{"compound": "Nb4Co3Ni3Cu2", "space_group": "Pm", "system": "+0.8% biaxial strain in the (001) plane", "method": "DFT-HSE06", "calculated electronic band gap [eV]": 0.00}
{"compound": "O5Pr2S2Zr2", "space_group": "I4/mmm, no. 139", "system": "5 GPa", "method": "DFT-PBEsol", "calculated electronic band gap [eV]": 0.00}
{"compound": "CGe2Sn", "space_group": "P3m1, no. 156", "method": "DFT-HSE06", "calculated electronic band gap [eV]": 0.00}
{"compound": "Co8In3Mn4Zn", "space_group": "Pm-3m, no. 221", "system": "biaxial ε_∥ = +1%, (110) plane", "method": "vdW-DF2", "calculated electronic band gap [eV]": 0.00}
{"compound": "C6H14N8NiO2", "space_group": "P21/c", "system": "at 4 GPa", "method": "DFT-HSE06", "calculated electronic band gap [eV]": 2.85}
{"compound": "C10H20MgO12", "space_group": "P-1, no. 2", "method": "HSE06+D3(BJ)", "calculated electronic band gap [eV]": 4.26}
{"compound": "BaPtS6Te", "space_group": "P-31c, no. 163", "method": "WC", "calculated electronic band gap [eV]": 0.49}
{"compound": "O6Pb2WZn", "space_group": "I4/m, no. 87", "method": "DFT-PBEsol", "calculated electronic band gap [eV]": 2.33}
{"compound": "Mg4Se5Zn", "space_group": "R-3m, no. 166", "method": "MN15", "calculated electronic band gap [eV]": 3.62}
{"compound": "La4NiO8", "space_group": "Cmmm, no. 65", "system": "uniaxial strain ε = -0.5% along [001]", "method": "HSEsol", "calculated electronic band gap [eV]": 2.03}
{"compound": "C20H18", "space_group": "C2, no. 5", "system": "1.5 GPa", "method": "GLLB-SC", "calculated electronic band gap [eV]": 4.10}
{"compound": "tetragonal O3SnSr", "system": "biaxial ε_∥ = -1.5%, (001) plane", "method": "DFT-HSE06", "calculated electronic band gap [eV]": 3.78, "experiment": "unstrained O3SnSr (Pnma): band gap 3.88 eV (powder, optical absorption edge)"}
{"compound": "Al3InO6", "space_group": "C2/m, no. 12", "method": "DFT-HSE06", "calculated electronic band gap [eV]": 5.01}
{"compound": "S4Se4SiSn3", "space_group": "P2/m, no. 10", "system": "biaxial ε_∥ = +0.75%, (100) plane", "method": "HSE06+D3", "calculated electronic band gap [eV]": 1.47}
{"compound": "Cd3SnTe3S", "space_group": "Cm", "system": "on the lattice of Pb3SnTe3S", "method": "DFT-PBEsol", "calculated electronic band gap [eV]": 0.30}
{"compound": "AlB2-type MnB2", "space_group": "P6/mmm", "system": "+2.25% shear strain between [1-100] and [0001]", "method": "AM05", "calculated electronic band gap [eV]": 0.00, "experiment": "unstrained MnB2 (P6/mmm): band gap 0 eV (a metal, no gap)"}
{"compound": "Rb2S4SeTe", "space_group": "P1, no. 1", "system": "uniaxial strain ε = +2.4% along [001]", "method": "HSE03+SOC", "calculated electronic band gap [eV]": 1.82}
{"compound": "chalcopyrite Sb2SnZn", "system": "uniaxial strain ε = -1.5% along [100]", "method": "vdW-DF-C09", "calculated electronic band gap [eV]": 0.00, "experiment": "unstrained Sb2SnZn (chalcopyrite, I-42d): band gap 0.4 eV (298 K)"}
{"compound": "Ir2LiSc4", "space_group": "R-3m, no. 166", "method": "HISS", "remark": "doubtful: it relaxed to a cell whose proportions differ from the given one's by over 8%", "calculated electronic band gap [eV]": 0.00}
{"compound": "Au2Mg3Pt", "space_group": "P4/mmm, no. 123", "method": "HSE03", "calculated electronic band gap [eV]": 0.00}
{"compound": "Al2C2NbZr3", "space_group": "P3m1, no. 156", "system": "biaxial ε_∥ = -1%, (0001) plane", "method": "MS2", "calculated electronic band gap [eV]": 0.00}
{"compound": "Cu2S4SnZn", "space_group": "Fmm2, no. 42", "method": "evGW0@r²SCAN", "calculated electronic band gap [eV]": 0.72}
{"compound": "InLaS2", "space_group": "R-3m, no. 166", "system": "biaxial ε_∥ = +1.5%, (0001) plane", "method": "evGW0@r²SCAN", "calculated electronic band gap [eV]": 2.46}
{"compound": "LuO7Si2Y", "space_group": "C2, no. 5", "system": "at the lattice parameters of YLuGe2O7", "method": "DFT-HSE06", "calculated electronic band gap [eV]": 6.29}
{"compound": "Li2Nb6O30Ti7", "space_group": "P3, no. 143", "system": "uniaxial ε_[1-100] = -4.5%, ε_⊥ = 0", "method": "DFT-HSE06", "calculated electronic band gap [eV]": 4.04}
{"compound": "Ba3Nb2O9Sn", "space_group": "P-3m1, no. 164", "system": "biaxial ε_∥ = +1%, (10-10) plane", "method": "DFT (LDA)", "calculated electronic band gap [eV]": 0.00}
{"compound": "WRu3", "space_group": "Pm-3m", "method": "DFT (LDA)", "calculated electronic band gap [eV]": 0.00}
{"compound": "rhombohedral S", "method": "r²SCAN+D3(BJ)", "calculated electronic band gap [eV]": 2.20, "experiment": "S (Fddd): band gap 2.65 eV (298 K)"}
{"compound": "Cs6OSe2", "space_group": "P-3m1, no. 164", "method": "r²SCAN+D3(BJ)", "calculated electronic band gap [eV]": 2.25}
{"compound": "body-centered cubic Al", "system": "2.5 GPa", "method": "DFT-HSE06", "calculated electronic band gap [eV]": 0.00, "experiment": "Al (phase not stated) at ambient pressure: band gap 0 eV (a metal, no gap)"}
{"compound": "InN2ScTi6", "space_group": "P4/mmm, no. 123", "method": "DFT-HSE06", "calculated electronic band gap [eV]": 0.00}
{"compound": "Rb3VSeTe3", "space_group": "R3m", "method": "DFT-PBEsol", "calculated electronic band gap [eV]": 0.69}